Calculated properties

r²SCAN+rVV10 predicts that the (110) surface of Ag2BeSiSe4 in I-4 has a semilocal electron affinity χ = E_vac − EC of 3.78 eV and an ionization potential (semilocal DFT) of 5.68 eV.
r²SCAN+rVV10 predicts that tetragonal Mg2GeTe4 in I-4 has a bulk modulus B0 of 30 GPa.
r2SCAN predicts that Ti3Ag2B4 in P-3m1 has a ΔEf of -0.71 eV per atom.
r²SCAN+U gives Ga3CrO6 in Amm2 a bulk modulus B0 of 180 GPa.
r2SCAN predicts that cubic CaY2O4 in Fd-3m has a bulk modulus B0 of 120 GPa.
rev-vdW-DF2 predicts that monoclinic Y3C4I2 in C2 has a magnetic moment per atom of 0.00 μB/atom.
r²SCAN+rVV10 predicts that the (0001) surface of Ca2Sc2O5 in P-3m1 has a H2O adsorption energy E_ads from the exchange-correlation functional used in this trial of -0.56 eV.
r2SCAN predicts that stannite Cu2ZnSiSe4 has a calculated Eg of 0.79 eV. In experiments on Cu2ZnSiSe4 (orthorhombic, wurtzite-derived, Pmn21), the band gap is 2.2 eV.
r²SCAN+rVV10 gives the trigonal Cs2Cu3Au3S4(0001) surface in P-3m1 a γ_surf of 0.29 J/m².
r2SCAN gives GeSi3H4 in Pm a magnetic moment per atom of 0.00 μB/atom.
r2SCAN predicts that Ni9RuCu2 in P-3m1 has a bulk modulus B0 of 212 GPa.
r2SCAN gives orthorhombic MnGaN2 in Pna21 a bulk modulus B0 of 172 GPa.
r2SCAN predicts that the orthorhombic YPd2Cu6Au4(001) surface in Immm has a γ_surf of 1.24 J/m².
r2SCAN predicts that the hexagonal Zr2Co3Al(10-11) surface in P63/mmc has a γ_surf of 2.18 J/m².
r2SCAN predicts that the orthorhombic Mo2CS2(010) surface in Cmcm has an electron work function of 5.10 eV.
HSE06 gives triclinic NaAlSiTeSe2S in P1 a calculated Eg of 2.83 eV.
r²SCAN+rVV10 gives tetragonal AgHgCdInSe4 in I-4 a bulk modulus B0 of 54 GPa.
r²SCANh gives monoclinic SnGe2O6 in C2/c a volume of 13.2 Å3/atom.
r²SCAN+U predicts that the neutral point defect v_O in monoclinic NaYMgWO6 in P21 (in the oxygen-rich limit) has a formation energy of 5.79 eV.
a hybrid's calculation of manganese's light (HSE06 ΔSCF on r²SCAN+U's structure, scaled to measurement) gives trigonal Mg11HgB18O39 in P3m1 a photon energy of Mn(II) emission of 2.3 eV.
band alignment in G0W0 (on r²SCAN's bands) gives the tetragonal Li2TlCa4InO8(110) surface in P4mm a G0W0 ionization potential of 4.87 eV, a G0W0 electron affinity of 3.01 eV, a G0W0 hole injection barrier from rutile TiO2 of -3.30 eV, a G₀W₀ limiting barrier height for carriers from rutile TiO2 of -3.30 eV and a G0W0 electron injection barrier from rutile TiO2 at the most stable face of 1.77 eV.
r²SCAN+rVV10 gives orthorhombic Sc2HfPt3SnSb2 in Cmc21 a modulus of rigidity of 47 GPa and an E-modulus of 125 GPa.
r2SCAN predicts that the monoclinic ScZr5N6(131) surface in C2/m has a γ_surf of 1.59 J/m².
HSE06 gives trigonal MgNi2Si2 in P-3m1 a ΔEf of -0.43 eV per atom.
r²SCAN+rVV10 gives trigonal ordered Mg0.75Zn0.25Te0.25Se0.75 in P3m1 a calculated Eg of 2.18 eV.
rev-vdW-DF2 gives HAsO3 in C2/c a volume of 9.7 Å3/atom.
r2SCAN predicts that hexagonal Li2O2 has a modulus of rigidity of 57 GPa and an E-modulus of 139 GPa.
derived from a search for surface states (r²SCAN) gives tetragonal CaHfN2 in P4/nmm (remark: may differ on a face or cut of like energy) a surface band gap as a percentage of the bulk gap at the semi-local level of 96 %.
HSE06 gives cubic antiperovskite Ca3BiN a calculated Eg of 1.05 eV.
r2SCAN gives the tetragonal Sr4Ti3GeO12(112) surface in P4/m a γ_surf of 1.57 J/m².
DD-RSH-CAM with spin-orbit coupling gives triclinic NbXeF7 in P-1 an offset of the lowest direct gap above the band gap calculated with DD-RSH-CAM of 0.00 eV.
r2SCAN gives orthorhombic ZnSnP2 in Pmc21 a bulk modulus B0 of 74 GPa. In the lab, ZnSnP2 (chalcopyrite, I-42d) shows a bulk modulus of 69.4 GPa (298 K).